Computed values

- LiOH in P4/nmm, -2.4% uniaxial strain along [110]: PBE+D3(BJ) cell volume per atom 8.2 Å³ per atom; vs experiment: unstrained LiOH (P4/nmm): volume 9.08 Å³/atom (diffraction)
- VTi3O8 in C2/m: DFT-PBEsol cell parameter a 9.160 Å, unit-cell parameter b 5.831 Å, unit-cell parameter c 4.578 Å, density ρ 4.381 g/cm3, mean distance to the closest neighbouring atom 1.923 Å, interaxial angle β in the conventional cell 90.28 deg
- AlGaIn2O6 in P-6m2, +1.6% uniaxial strain along [0001]: DFT-PBE mean transverse normal strain -0.455 %
- Ti2S3Se, sheet, +1% uniaxial strain along a shortest lattice vector: revPBE ionization energy 6.16 eV
- AlGaNP in P3m1, +2% uniaxial strain along [0001]: DFT-PBEsol cell parameter a 3.443 Å, unit-cell parameter c 5.924 Å, density ρ 3.867 g/cm3, mean distance to the closest neighbouring atom 2.069 Å, shortest Al nearest-neighbour distance 2.043 Å, maximum distance from Al to its first-shell neighbors 2.043 Å
- Al2GaInP4 in R3m: DFT-PBEsol cell volume per atom 21.5 Å³ per atom
- AlB3N2Sb2 in Pmm2: r²SCAN+rVV10 density of states within about 0.2 eV of the Fermi energy 0.283 states/eV per atom
- Ti3HfN4 in C2/m: DFT-PBEsol cell parameter a 10.05 Å, unit-cell parameter b 3.039 Å, unit-cell parameter c 10.51 Å, density ρ 7.946 g/cm3, mean distance to the closest neighbouring atom 2.098 Å, interaxial angle β in the conventional cell 99.94 deg